Rh3 W1 in P63/mmc | rSCAN | formation energy: -0.3 eV/atom
w-boron nitride | DFT (PBEsol) | theoretical smallest direct gap: 8.213 eV [experiment: BN (hexagonal (layered), P63/mmc): smallest direct gap 6.42 eV (film, 300 K, photocurrent excitation spectroscopy)]